rSCAN predicts that Ti2HfCN2 [P3m1] (remark: doubtful: it includes the strain energy of another functional's geometry) has a formation energy per atom of -1.69 eV/atom.

MACE-MPA-0 (machine-learned potential) predicts that Nb3HfO8 [Cmmm] has a cell volume per atom of 12.4 Å^3/atom.

DFT-LDA predicts that Zn3Cd2MgO6 [P3m1, #156] has a unit-cell parameter a of 3.271 Å, a c of 16.25 Å, a mass per unit volume of 5.966 g/cm³, an avg. NN distance rNN of 1.964 Å and a distance from O to its farthest first-shell neighbor of 2.165 Å.

DFT (PBEsol) gives HfBa2O4 [I4/mmm, #139] (remark: doubtful: it includes the strain energy of another functional's geometry) a formation energy per atom of -3.21 eV/atom.

DFT (PBE) gives defect chalcopyrite HgGa2S4 [I-4] a cell volume per atom of 23.9 Å^3/atom. Experimentally, it has a volume of 22.21 Å³/atom (diffraction).

DFT (PBEsol) gives MnCl2 [C2/m, #12] (under biaxial strain of -3% in the (001) plane, other dimensions fixed) a largest single-site spin moment (m_max) of 4.273 μ_B.

DFT (r2SCAN) gives NiCoFe [I4mm, #107] (at 16 GPa) a magnetization M of 1.74 μB/atom. In the lab, Fe0.333Co0.333Ni0.333 (alloy, Fm-3m) at ambient pressure shows a saturation moment per atom of 1.702 μB (5 K, SQUID magnetometry).

DFT-LDA gives cubic TaN an avg. Fermi velocity vF of 10.10 10⁵ m/s.

DFT (PBE) predicts that Sc3InN4 [C2/m] has an effective mass of electrons of 0.48 m0.

DFT (r2SCAN) predicts that BiTlSe2 [R-3m, #166] has an effective mass of electrons of 0.13 m0.

PBE+D3(BJ) predicts that perovskite SnCdO3 has a theoretical minimum direct band gap of 0.966 eV. When SnCdO3 (Pnma) is measured, the band gap is 3.0 eV (powder).

DFT (PBE) predicts that PbSi4C3Ge2 [P3m1] (remark: doubtful: it includes the strain energy of another functional's geometry) has a formation energy per atom of 0.09 eV/atom.

DFT (r2SCAN) predicts that PbIn2O4 [Cc] (remark: doubtful: it includes the strain energy of another functional's geometry) has a formation energy per atom of -1.49 eV/atom.

WC predicts that NaCl-type InTe (at 4 GPa) has a cell volume per atom of 27.7 Å^3/atom. Experiment gives InTe (Fm-3m) at ambient pressure a volume of 29.22 Å³/atom (diffraction).

DFT (r2SCAN) predicts that MnNa2Cl4 [Pbam, #55] (↑↓↑↓ spin stacking of (010) planes) has a largest single-site spin moment (m_max) of 4.542 μ_B.

DFT (PBEsol) predicts that Sb2O5 [P2_1/c, #14] has a unit-cell parameter a of 9.806 Å, a lattice parameter b of 4.870 Å, a c of 7.229 Å, a mass per unit volume of 6.646 g/cm³, an avg. NN distance rNN of 1.952 Å and a conventional-cell β of 110.5 degrees. Experimentally, Sb2O5 (C2/c) has a density of 6.7 g/cm³.